First-principles data

PBE gives beta-lithium orthovanadate (+1.6% [010] uniaxial strain, lateral dimensions fixed) (remark: without LO-TO splitting) a highest optical phonon frequency at Γ of 815 cm^-1. Experiment gives unstrained Li3VO4 (Pmn21) a highest zone-centre phonon of 884 cm⁻¹ (powder, infrared absorption).
PET-OMAD-S (machine-learned potential) gives Pb2BeS2Se in P3m1 (remark: without LO-TO splitting) a highest optical phonon frequency at Γ of 335 cm^-1.
PBEsol predicts that orthorhombic Ag2 Cl3 K1 in Immm, orthorhombic (in the KNa<sub>2</sub>Cl<sub>3</sub> lattice) (remark: without LO-TO splitting) has a highest optical phonon frequency at Γ of 215 cm^-1.
MACE-MPA-0 (machine-learned potential) predicts that orthorhombic ordered Si<sub>0.5</sub>Ge<sub>0.5</sub> in Pmma, orthorhombic (+2.4% biaxial strain parallel to (100)) (remark: without LO-TO splitting) has a highest optical phonon frequency at Γ of 396 cm^-1. When Si0.5Ge0.5 (diamond-type random alloy, Fd-3m) is measured, the highest zone-centre phonon is 490 cm⁻¹ (film, 300 K, Raman scattering).